When GaSb (F-43m) is measured, the Knoop hardness is 4.41 GPa, the longitudinal speed of sound is 4.26 km/s (298 K), the transverse speed of sound is 2.52 km/s and the Debye temperature is 266 K. When GaSb (zincblende, F-43m) is measured, the Poisson's ratio is 0.31. GGA-PBEsol gives wurtzite gallium(III) antimonide [P6<sub>3</sub>mc, hexagonal] a single-crystal elastic constant C44 of 24.23 GPa, a Voigt-Reuss-Hill Poisson ratio ν<sub>VRH</sub> of 0.253, a theoretical Vickers hardness (H<sub>v</sub>, empirical model) of 4.535 GPa, a polycrystalline longitudinal sound velocity of 4.036 km s⁻¹, a polycrystalline shear wave velocity of 2.322 km s⁻¹ and a θ<sub>D</sub>^el of 251.2 K.

PET-MAD-S 1.6 (machine-learned potential) predicts that SnSc<sub>2</sub>Se<sub>4</sub> [I-4m2, tetragonal] has a single-crystal elastic constant C44 of 21.57 GPa, a Voigt-Reuss-Hill Poisson ratio ν<sub>VRH</sub> of 0.278, a polycrystalline longitudinal sound velocity of 4.444 km s⁻¹, a polycrystalline shear wave velocity of 2.466 km s⁻¹ and a θ<sub>D</sub>^el of 278.7 K.

PBE+D3 gives Cd<sub>2</sub>Hg<sub>2</sub>S<sub>3</sub>Te [P3m1, trigonal] (remark: doubtful) a single-crystal elastic constant C44 of 9.92 GPa, a Voigt-Reuss-Hill Poisson ratio ν<sub>VRH</sub> of 0.403, a polycrystalline longitudinal sound velocity of 3.179 km s⁻¹, a polycrystalline shear wave velocity of 1.279 km s⁻¹ and a θ<sub>D</sub>^el of 141.9 K.

MACE-MPA-0 (machine-learned potential) gives Sr<sub>2</sub>BiNbO<sub>6</sub> [P4/mmm, tetragonal] a single-crystal elastic constant C44 of 29.61 GPa.

PET-OMat-S (machine-learned potential) gives In<sub>5</sub>AlP<sub>6</sub> [P3m1, trigonal] a single-crystal elastic constant C44 of 29.08 GPa.

PET-MAD-S 1.6 (machine-learned potential) gives Si2CN [R-3m] a single-crystal elastic constant C44 of 117.2 GPa, a Voigt-Reuss-Hill Poisson ratio ν<sub>VRH</sub> of 0.231, a polycrystalline longitudinal sound velocity of 10.35 km s⁻¹, a polycrystalline shear wave velocity of 6.121 km s⁻¹ and a θ<sub>D</sub>^el of 983.0 K.

PET-OMAD-S (machine-learned potential) gives ordered Sc<sub>0.5</sub>In<sub>0.5</sub>N [R-3m, rhombohedral] a single-crystal elastic constant C44 of 82.30 GPa, a Voigt-Reuss-Hill Poisson ratio ν<sub>VRH</sub> of 0.258, a polycrystalline longitudinal sound velocity of 6.919 km s⁻¹, a polycrystalline shear wave velocity of 3.951 km s⁻¹ and a θ<sub>D</sub>^el of 573.5 K.

MACE-MPA-0 (machine-learned potential) gives TaTiIr<sub>2</sub> [P4/mmm, tetragonal] a single-crystal elastic constant C44 of 87.28 GPa, a Voigt-Reuss-Hill Poisson ratio ν<sub>VRH</sub> of 0.344, a polycrystalline longitudinal sound velocity of 4.874 km s⁻¹, a polycrystalline shear wave velocity of 2.378 km s⁻¹ and a θ<sub>D</sub>^el of 319.4 K.

DFT-LDA predicts that VRuSi [F-43m, cubic] has a single-crystal elastic constant C44 of 34.51 GPa.

MACE-MPA-0 (machine-learned potential) predicts that AgSn3 [P-6m2] has a single-crystal elastic constant C44 of 5.14 GPa, a Voigt-Reuss-Hill Poisson ratio ν<sub>VRH</sub> of 0.466, a polycrystalline longitudinal sound velocity of 2.683 km s⁻¹, a polycrystalline shear wave velocity of 0.678 km s⁻¹ and a θ<sub>D</sub>^el of 78.58 K.

MACE-MPA-0 (machine-learned potential) gives MoVB2 [I41md] a single-crystal elastic constant C44 of 192.3 GPa.

MACE-MPA-0 (machine-learned potential) predicts that Cu2SnGeO6 [R3] has a single-crystal elastic constant C44 of 41.94 GPa, a Voigt-Reuss-Hill Poisson ratio ν<sub>VRH</sub> of 0.369, a polycrystalline longitudinal sound velocity of 6.167 km s⁻¹, a polycrystalline shear wave velocity of 2.808 km s⁻¹ and a θ<sub>D</sub>^el of 427.2 K.

PET-MAD-S 1.6 (machine-learned potential) gives CaHgI₃ [R3c, #161] a single-crystal elastic constant C44 of 6.67 GPa.

SevenNet-l3i5 (machine-learned potential) gives Cu<sub>2</sub>CdZrSe<sub>4</sub> [I-42m, tetragonal] a single-crystal elastic constant C44 of 15.81 GPa, a Voigt-Reuss-Hill Poisson ratio ν<sub>VRH</sub> of 0.403, a polycrystalline longitudinal sound velocity of 3.593 km s⁻¹, a polycrystalline shear wave velocity of 1.447 km s⁻¹ and a θ<sub>D</sub>^el of 166.0 K.

PET-OMat-S (machine-learned potential) gives Sn<sub>3</sub>Se<sub>2</sub>Te [P-3m1, trigonal] a single-crystal elastic constant C44 of 39.16 GPa, a Voigt-Reuss-Hill Poisson ratio ν<sub>VRH</sub> of 0.278, a polycrystalline longitudinal sound velocity of 3.520 km s⁻¹, a polycrystalline shear wave velocity of 1.952 km s⁻¹ and a θ<sub>D</sub>^el of 209.8 K.

In the lab, HfN (Fm-3m) shows a C44 of 150 GPa (295 K, neutron scattering), a Poisson's ratio of 0.25 (cubic) and a Debye temperature of 421 K (B1, calorimetric, computed per mole of metal atoms, not per mole of all atoms, low-temperature specific heat). GGA-PBEsol gives rock-salt HfN [Fm-3m] a single-crystal elastic constant C44 of 123.5 GPa, a Voigt-Reuss-Hill Poisson ratio ν<sub>VRH</sub> of 0.257, a polycrystalline longitudinal sound velocity of 6.074 km s⁻¹, a polycrystalline shear wave velocity of 3.475 km s⁻¹ and a θ<sub>D</sub>^el of 512.0 K.

SevenNet-l3i5 (machine-learned potential) gives TiTaMo<sub>6</sub> [P4/mmm, tetragonal] a single-crystal elastic constant C44 of 30.66 GPa, a Voigt-Reuss-Hill Poisson ratio ν<sub>VRH</sub> of 0.414, a polycrystalline longitudinal sound velocity of 5.168 km s⁻¹, a polycrystalline shear wave velocity of 1.980 km s⁻¹ and a θ<sub>D</sub>^el of 264.7 K.

PET-OMAD-S (machine-learned potential) predicts that Mg<sub>2</sub>Zn<sub>3</sub>S<sub>4</sub>Se [R3m, rhombohedral] has a single-crystal elastic constant C44 of 18.72 GPa, a Voigt-Reuss-Hill Poisson ratio ν<sub>VRH</sub> of 0.335, a polycrystalline longitudinal sound velocity of 5.203 km s⁻¹, a polycrystalline shear wave velocity of 2.592 km s⁻¹ and a θ<sub>D</sub>^el of 313.2 K.

GGA-PBE predicts that Ti<sub>6</sub>GaPb [P-6m2, hexagonal] has a single-crystal elastic constant C44 of 34.09 GPa.

GGA-PBEsol predicts that InBNP [P3m1, trigonal] has a single-crystal elastic constant C44 of 48.85 GPa, a Voigt-Reuss-Hill Poisson ratio ν<sub>VRH</sub> of 0.263, a polycrystalline longitudinal sound velocity of 6.793 km s⁻¹, a polycrystalline shear wave velocity of 3.852 km s⁻¹ and a θ<sub>D</sub>^el of 532.8 K.

PET-OMat-S (machine-learned potential) predicts that Fe<sub>3</sub>Co<sub>2</sub>Ni [P4/mmm, tetragonal] has a single-crystal elastic constant C44 of 105.5 GPa and a Voigt-Reuss-Hill Poisson ratio ν<sub>VRH</sub> of 0.397.

GGA-PBEsol predicts that simple cubic elemental bismuth [Pm-3m, cubic] has a single-crystal elastic constant C44 of 4.62 GPa.

MACE-MPA-0 (machine-learned potential) gives InAl<sub>2</sub>N<sub>3</sub> [P3m1, trigonal] a single-crystal elastic constant C44 of 71.18 GPa, a Voigt-Reuss-Hill Poisson ratio ν<sub>VRH</sub> of 0.289, a theoretical Vickers hardness (H<sub>v</sub>, empirical model) of 13.14 GPa, a polycrystalline longitudinal sound velocity of 7.837 km s⁻¹, a polycrystalline shear wave velocity of 4.271 km s⁻¹ and a θ<sub>D</sub>^el of 615.6 K.

PET-MAD-S 1.6 (machine-learned potential) predicts that In3As2Sb [I-4m2] has a single-crystal elastic constant C44 of 31.94 GPa, a Voigt-Reuss-Hill Poisson ratio ν<sub>VRH</sub> of 0.302, a theoretical Vickers hardness (H<sub>v</sub>, empirical model) of 3.520 GPa, a polycrystalline longitudinal sound velocity of 3.831 km s⁻¹, a polycrystalline shear wave velocity of 2.042 km s⁻¹ and a θ<sub>D</sub>^el of 217.4 K.